Calculated properties

formula & space group & case & functional & remark & result & experiment \\
\hline
V$_{4}$C$_{3}$ (vanadium carbide) & Cmmm, #65 & - & DFT (r2SCAN) & - & volume 9.9 Å³ per atom & - \\
MgBeTe2 & I-42d & - & DFT (r2SCAN) & - & energy of formation -0.72 eV per atom & - \\
lithium nickel oxide & C2/m, #12 & - & DFT (r2SCAN) & the magnetic order is undecided & largest atomic moment 0.84 μB; magnetisation 0.35 T; size of the spin polarisation at Fermi level 100 %; lead of parallel spins over the best other order 1 meV per magnetic atom & - \\
Rb$_{3}$ZnH$_{5}$ (rubidium zinc hydride) & I4/mcm, #140 & - & DFT (r2SCAN) & - & energy to give off H2 1.03 eV per molecule; mass that the first step gives off as H2 0.31 % & - \\
V$_{3}$Mo$_{2}$B$_{6}$ (vanadium molybdenum boride) & Cmmm, #65 & no spin & DFT (r2SCAN) & - & theoretical band gap 0.00 eV & - \\
KMgAs (potassium magnesium arsenide) & P4/nmm, #129 & - & r²SCAN+rVV10 & - & density 2.91 g/cm³; energy above competing phases -125 meV/atom; cohesive energy 2.79 eV/atom & - \\
HfTe4 & P4/mcc & - & r²SCAN+rVV10 & - & density 7.31 g/cm³; energy above competing phases 20 meV/atom; cohesive energy 3.92 eV/atom; states at Fermi level 0.20 per eV per atom & - \\
silicon monosulfide & Pnma, #62 & - & r²SCAN+rVV10 & - & energy above competing phases 448 meV/atom; cohesive energy 4.06 eV/atom & - \\
Sr-Zn-Sn compound SrZnSn$_{2}$ & Cmcm, #63 & (110) slab & DFT (r2SCAN) & - & work function 3.16 eV & - \\
Sr$_{4}$Zn$_{3}$GaH$_{4}$ (strontium zinc gallium hydride) & Pmm2, #25 & - & DFT (r2SCAN) & - & volume 21.8 Å³ per atom & - \\
AlPSe$_{2}$S$_{2}$ & C2, #5 & - & r²SCAN+rVV10, harmonic & relaxed again to a c axis 19% shorter than its try's & lowest optical phonon at Γ (negative if imaginary) by r2SCAN 55 cm⁻¹; highest phonon at Γ without the LO shift by r2SCAN 558 cm⁻¹; lowest phonon among the waves that double the cell (negative if imaginary) by r2SCAN 13 cm⁻¹; most imaginary phonon (negative, or 0 if there is none) by r2SCAN 0 cm⁻¹; top of the phonon spectrum by r2SCAN 574 cm⁻¹; mean phonon frequency by r2SCAN 247 cm⁻¹ & - \\
B$_{8}$O & Cm, #8 & - & DFT (r2SCAN) & - & shear modulus 200 GPa; Young's modulus 458 GPa & - \\
Zr2Mo2C3 & R-3m & - & DFT (r2SCAN) & - & energy of formation -0.56 eV per atom & - \\
Cs$_{2}$LiBiF$_{6}$ (cesium lithium bismuth fluoride) & Fm$\bar{3}$m, #225 & - & DFT (r2SCAN) & - & bulk modulus 38 GPa & - \\
lithium manganese silicate & Pmn2$_{1}$, #31 & - & r²SCAN+U & - & largest atomic moment 4.08 μB; magnetisation 0.00 T; lead of parallel spins over the best other order -5 meV per magnetic atom & - \\
Ca-Ag-Ga compound CaAg$_{4}$Ga$_{2}$ & I4/mmm, #139 & - & derived from r²SCAN and from the RPA on the volume (on r²SCAN's orbitals) & - & shrinkage by the RPA 0.8 % & - \\
Hf-Tc-Co compound Hf$_{2}$TcCo & Fm$\bar{3}$m, #225 & - & DFT (r2SCAN) & - & energy of formation -0.51 eV per atom & - \\
hedenbergite (CaFeSi$_{2}$O$_{6}$) & - & - & hybrid DFT (HSE06) & - & volume 11.4 Å³ per atom & volume = 11.27 Å³/atom (298 K, diffraction) \\
V-Co compound V$_{8}$Co & I4/mmm, #139 & (301) slab & DFT (r2SCAN) & - & surface energy 2.63 J/m² & - \\
Cu3SiTe4 & I-42m & - & r²SCAN+rVV10 & - & bulk modulus 64 GPa & - \\
Fe-Pt-Be compound FePt$_{2}$Be & P4/mmm, #123 & (101) slab & DFT (r2SCAN) & - & work function 4.79 eV & - \\
Cu$_{7}$S$_{4}$ (copper sulfide) & Pnma, #62 & - & r²SCAN+rVV10 & - & net moment 0.00 μB per atom & - \\
wurtzite cobalt(II) oxide & P6$_{3}$mc, #186 & - & a test of r²SCAN+U's magnetic order (no splitting calculated) & not an altermagnet & mean altermagnetic splitting in HSE06 0.000 eV & - \\
Sc$_{2}$SnSb (scandium tin antimonide) & Cmcm, #63 & - & DFT (r2SCAN) & - & bulk modulus 71 GPa & - \\
PdCr$_{2}$O$_{6}$ (palladium chromium oxide) & P4$_{2}$/mnm, #136 & - & r²SCAN+U & - & largest atomic moment 1.85 μB; magnetisation 0.53 T; size of the spin polarisation at Fermi level 100 %; lead of parallel spins over the best other order 4 meV per magnetic atom & - \\
Nd$_{2}$Zr$_{3}$O$_{8}$Br$_{2}$ & Pbcn, #60 & - & r²SCAN+rVV10 & 4f moments left out & net moment 0.00 μB per atom & - \\
Sc3Ni2Ir & P-3m1 & - & DFT (r2SCAN) & - & density 7.69 g/cm³; energy above competing phases 3 meV/atom; cohesive energy 5.46 eV/atom; states at Fermi level 0.57 per eV per atom & - \\
V$_{3}$Cr$_{2}$B$_{6}$ (vanadium chromium boride) & Cmmm, #65 & - & the RPA on formation and cohesion (on r²SCAN's orbitals) & - & formation energy by the RPA -0.68 eV per atom & - \\
Ca-Co-In compound CaCoIn$_{5}$ & P4/mmm, #123 & - & the RPA on formation and cohesion (on r²SCAN's orbitals) & - & cohesive energy by the RPA 2.78 eV per atom & - \\
Ruddlesden-Popper Sr$_{3}$Fe$_{2}$O$_{7}$ & - & double counting: following, bands: pbesol, kelvin: 600 & PBEsol+DMFT at 600 K, paramagnetic & - & paramagnet's gap by DMFT 0.0 eV; paramagnet's largest lasting local moment along one axis by DMFT 3.75 μB; largest instantaneous local moment along one axis by DMFT 3.91 μB & - \\
Cs$_{3}$HSe$_{2}$O$_{8}$ phase III & - & - & DFT (r2SCAN) & - & net moment 0.00 μB per atom & - \\
LiBeP (lithium beryllium phosphide) & P4/nmm, #129 & - & DFT (r2SCAN) & - & density 1.99 g/cm³; energy above competing phases -127 meV/atom; cohesive energy 3.59 eV/atom & density = 1.98 g/cm³ (anti-PbFCl type) \\